Formula; Space group; Case; Method; Remark; Result; experimental value
Ta2NS; Amm2; -2.4% uniaxial strain along [010]; PBE; -; density of electronic states g(E) within roughly 0.4 eV on either side of the Fermi level 0.412 states/eV per atom; -
YScGaN3; P3m1; -; LDA; -; static dielectric constant ε0 48.0; -
fluorite CdF2; Fm-3m; -4.5% uniaxial strain along [110]; PBEsol; -; "energy difference ΔE with respect to the unstrained lattice 6.572 meV atom⁻¹; σ_uniaxial (tensile > 0) -3.413 GPa"; -
anti-Ruddlesden-Popper Sr4P2O; I4/mmm; -; PBE; -; "stiffness matrix element C33 97.54 GPa; stiffness matrix element C44 28.37 GPa; Voigt-Reuss-Hill Poisson ratio ν_VRH 0.228; polycrystalline longitudinal sound velocity 4.998 km s⁻¹; polycrystalline shear wave velocity 2.967 km s⁻¹; ΘD (elastic) 327.0 K"; -
double perovskite Ba2ZnMoO6; -; pressure: 12 GPa; PBE; without LO-TO splitting; highest-frequency Γ mode without LO–TO splitting 807 cm-1; Ba2ZnMoO6 (Fm-3m) at ambient pressure: highest zone-centre phonon = 785 cm⁻¹ (powder, Raman)
CuInPI; I212121; (100) plane strained biaxially by -3%; LDA; -; volume per atom 25.3 A^3/atom; -
Ga3AlO6; Cm; -1% biaxial strain in the (001) plane; LDA; -; direction-averaged hole mass mh (harmonic mean) 2.916 m_0; -
ZrN; P63/mmc; -; SevenNet-l3i5 (machine-learned potential); -; volume per atom 12.8 A^3/atom; ZrN (Fm-3m): volume = 11.99 Å³/atom (diffraction)